SnTl2F2Cl4 (No. 12), (001) in-plane biaxial strain of +2%, no out-of-plane cell relaxation by vdW-DF-cx → mean electron mass 0.92 electron masses
barium lanthanum manganese sulfide BaLa2MnS5 (No. 140), FM by SOGGA → net moment 0.6 μB per atom
Mn-Ni-In compound MnNi2In3 (No. 123), at 6 GPa by DFT-HSE06 → volume 16 Å³ per atom
monoclinic NbAlO4, uniaxially strained by +0.75% along [010] by DFT-PBEsol → volume 12 Å³ per atom
zinc indium tin nitride ZnIn2SnN4 (No. 6), same cell size and shape as ZnGa2SnN4 by DFT-r2SCAN → elastic Debye temperature 334.3 K
Mg-Ni compound MgNi2 (No. 62) by BEEF-vdW → volume 13 Å³ per atom [experiment: MgNi2 (P63/mmc): volume 13.29 Å³/atom (diffraction)]
MoRu3Co2 (P-6m2) by MACE-MPA-0 (machine-learned potential) → bulk modulus 268 GPa
Li-Sc-Ni compound LiSc2Ni (No. 123) by DFT-PBEsol → energy of formation -0.2 eV per atom
beta-tridymite SiO2 (No. 194), +1.2% [1-100]/[0001] shear strain by DFT-PBEsol → energy relative to the unstrained cell 0.346 meV/atom, shear stress 0.527 GPa
NbRu2Ni (P4/mmm) by DFT-PBEsol → volume 13 Å³ per atom
Ni3Ag2IrCu9 (Cm) by DFT-r2SCAN → computed band gap 0.0 eV
Nb-Ir compound NbIr (No. 51) by DFT-PBEsol (remark: doubtful: two programs disagree under PBEsol) → refractive index at 589 nm 3.534
C12H8AgN5Se3 (No. 5) by HSE06+D3(BJ) (remark: doubtful) → mean electron mass 0.79 electron masses
chromium platinum fluoride CrPtF6 (No. 2), FM by SOGGA → largest spin moment on one atom 2.542 μB
ZrGeO4 (Cm), on the lattice of TiGeO4 by LDA+U → mean electron mass 0.63 electron masses
Mn5ZnGa4 (P4/mmm), +2.4% biaxial strain in the (001) plane by DFT-PBEsol → lattice constant a 2.742 Å, lattice constant c 17.20 Å, density 7.947 g/cm³, mean distance to the nearest neighbour 2.588 Å, shortest distance from Zn to its first shell of neighbours 2.598 Å, longest distance from Zn to its first shell of neighbours 2.742 Å